Computed values

formula & symmetry & case & method & remark & result & experimental value \\
\hline
tetragonal CaHf$_2$Ir$_2$(100) & I4/mmm & d$_{slab}$ = 6.6 Å & r2SCAN+SOC & - & density of electronic states g(E) within roughly 0.2 eV on either side of the Fermi level 0.741 states/eV per atom & - \\
hexagonal CSV$_2$ & P6$_3$/mmc & Zr on the vanadium site, sublattice concentration 1/16 & GGA-PBEsol & - & a 3.099 angstrom; c lattice constant 10.75 angstrom; avg. dopant–NN distance (3 neighbors) 2.209 angstrom; volumetric strain based on volume per atom 2.550 % & - \\
rhombohedral Au$_4$LaMg$_2$Zn(11$\bar{2}$0) & R$\bar{3}$m & d$_{slab}$ = 4.5 Å & GGA-PBEsol & - & E$_{vac}$ − E$_F$ 3.91 eV & - \\
trigonal F$_6$Mn$_2$Sn & P$\bar{3}$1m & - & GGA-PBEsol & - & G$_H$ 19.73 GPa; modulus of elasticity (Hill average) 53.94 GPa; elastic stiffness constant C$_{11}$ 105.2 GPa; elastic stiffness constant C$_{12}$ 66.25 GPa; elastic stiffness constant C$_{13}$ 57.27 GPa; elastic stiffness constant C$_{33}$ 66.13 GPa & - \\
tetragonal actinium oxychloride & P4/nmm & - & MACE-MPA-0 (machine-learned potential) & - & cell volume per atom 21.8 Å3/atom & volume 21.31 Å³/atom (diffraction) \\
hexagonal Mo$_3$Te$_8$V & P$\bar{6}$m2 & - & PBEsol+DMFT & - & max. long-lived d moment (PM state) 0.758 μ_B; highest instantaneous on-site magnetic moment of the d electrons 2.003 μ_B & - \\
monoclinic Cl$_4$LiTl & C2/m & 2D form, 1L & rVV10 & - & cleaving energy 0.23 J m⁻² & - \\
orthorhombic NiZn$_6$ & Cmcm & neutral Zn vacancy (next to 2 Ni and 7 Zn), supercell of 28 atoms, under nickel-rich conditions & r2SCAN+rVV10 & - & ΔE$_f$ 1.25 eV & - \\
cubic CuIrPdTi(110) & F$\bar{4}$3m & d$_{slab}$ = 4.3 Å & HSE12s & - & density of electronic states g(E) within roughly 0.2 eV on either side of the Fermi level 0.426 states/eV per atom & - \\
cubic TiW$_2$ & Fd$\bar{3}$m & neutral Ti on the W site, 24 atoms/cell & GGA-PBEsol & - & density of electronic states g(E) within roughly 0.4 eV on either side of the Fermi level 0.604 states/eV per atom & - \\
monoclinic AgMg$_6$Pt$_5$(001) & P2/m & d$_{slab}$ = 6.8 Å & HSE & - & calculated bandgap energy 0.00 eV & - \\
orthorhombic AgPdSc(001) & Cmcm & d$_{slab}$ = 10.7 Å & r²SCAN & - & E$_{vac}$ − E$_F$ 3.92 eV & - \\
tetragonal CuHfP$_2$(101) & P4/nmm & d$_{slab}$ = 9.9 Å & optB88-vdW & - & E$_{vac}$ − E$_F$ 5.19 eV & - \\
InS$_2$Sc & - & (11$\bar{2}$0)-oriented slab, ≈7-Å-thick layer, indices in the ordered crystal's lattice basis & HSE & - & calculated smallest valence-to-conduction band gap at the same k-point 1.681 eV & - \\
SrRh5P2 & Immm & - & GGA-PBEsol & - & density of electronic states g(E) within roughly 0.4 eV on either side of the Fermi level 0.597 states/eV per atom; G$_H$ 71.11 GPa; modulus of elasticity (Hill average) 187.9 GPa; ν$_H$ 0.321; v$_L$ (polycrystal) 5.498 km s⁻¹; polycrystalline transverse sound velocity 2.823 km s⁻¹ & - \\
monoclinic Au$_8$Ga$_2$Sc & C2/m & - & r²SCAN & - & density of electronic states g(E) within roughly 0.4 eV on either side of the Fermi level 0.280 states/eV per atom & - \\
AgCuNiSn & R-3m & (10-10) surface, 6.3 Å film & HSE & - & density of electronic states g(E) within roughly 0.2 eV on either side of the Fermi level 0.366 states/eV per atom & - \\
Sc4Pd2AuIn & R-3m & (11-20) surface, 4.7 Å film & MACE-MPA-0 (machine-learned potential) & - & surface energy per unit area 0.93 J m⁻² & - \\
rhombohedral F$_3$K$_3$O$_3$W & R3 & N on the O site, sublattice concentration 1/9 & HSE & - & calculated largest gap near E$_F$ 2.753 eV; calculated energy gap between occupied and unoccupied states 2.126 eV; M$_{tot}$ per cell 1 μ_B; largest atomic spin magnetic moment 0.621 μ_B & undoped F3K3O3W (phase not stated): band gap 4.3 eV (single crystal, inter-band transition energy) \\
monoclinic As$_3$In$_7$Sb$_4$ & C2/m & - & HSE & - & density of electronic states g(E) within roughly 0.4 eV on either side of the Fermi level 0.412 states/eV per atom & - \\
monoclinic Co$_2$Fe(001) & C2/m & d$_{slab}$ = 4.0 Å & r²SCAN & doubtful: it includes the strain energy of another functional's geometry & surface energy per unit area 2.45 J m⁻² & - \\
orthorhombic KNi$_2$SeTe & Cmcm & - & MS1 & - & density of electronic states g(E) within roughly 0.4 eV on either side of the Fermi level 0.773 states/eV per atom & - \\
Cs2NbSeCl5 & I4mm & Te substituting for Se, 1 in 4 & DD-RSH-CAM & - & calculated largest gap near E$_F$ 3.634 eV; calculated energy gap between occupied and unoccupied states 3.634 eV & - \\
V2Ir3Zn & P4/mmm & - & GGA-PBEsol & - & cell volume per atom 13.5 Å3/atom & - \\